## wurtzite CdTe in P63mc, 1.5 GPa
Stillinger-Weber (force field) results
atomic volume: 32.8 Å³/atom
experiment: CdTe (F-43m) at ambient pressure: volume = 34.01 Å³/atom (diffraction)

## D03 W3Ta
DFT-PBEsol results
bulk elastic modulus: 297 GPa

## zircon-type HfSiO4, 6 GPa
DFT-PBEsol results
volumetric strain: -2.440 %

## HfSiC2 in P3m1, ε = +3% along [1-100], all other strain components zero
DFT-PBEsol results
calculated smallest direct gap: 1.483 eV

## AlGa2InP4 in P-4m2
PET-OMAD-S (machine-learned potential) results
atomic volume: 21.5 Å³/atom

## α-Sn in Fd-3m, -2% axial strain in the [111] direction
PET-OMat-S (machine-learned potential) results
remark: without LO-TO splitting
highest optical phonon frequency at Γ: 182 cm⁻¹
experiment: Sn (diamond cubic (alpha-Sn), Fd-3m): highest zone-centre phonon = 198 cm⁻¹ (film, 300 K, Raman spectroscopy)

## alpha-NiS in P63/mmc
DFT-PBEsol results
bulk elastic modulus: 160 GPa
experiment: bulk modulus = 156 GPa (NiAs type, diamond-anvil powder XRD)

## Cu2TaZr in P-6m2
DFT (r2SCAN) results
ΔH_f: 0.28 eV atom⁻¹

## hexagonal La2O2S in P-3m1
DFT-PBEsol results
lattice parameter a: 4.020 Å
c: 6.876 Å
D_calc: 5.898 g/cm^3
mean nearest-neighbour distance: 2.523 Å
min. La–1NN distance: 2.401 Å
longest La bond length in the first coordination shell: 2.406 Å
experiment: a = 4.045 Å (hexagonal), density = 5.75 g/cm³ (hexagonal)

## CuRu2 in P-3m1
DFT-PBEsol results
average DOS within approximately ±0.2 eV of the Fermi level: 1.100 states/eV per atom
average v_F: 4.045 10⁵ m/s
G_H: 120.1 GPa
aggregate Young's modulus Y (VRH): 311.6 GPa
C11: 480.9 GPa
C12: 193.5 GPa

## VWC in I-4m2
DFT-PBEsol results
D_calc: 11.75 g/cm^3
mean nearest-neighbour distance: 2.003 Å
lattice parameter a: 4.165 Å
c: 8.039 Å
average V-site bond length (3 nearest neighbors): 2.057 Å

## RuSe2 in P42/mnm
DFT (r2SCAN) results
atomic volume: 20.3 Å³/atom
experiment: RuSe2 (Pa-3): volume = 17.41 Å³/atom (diffraction)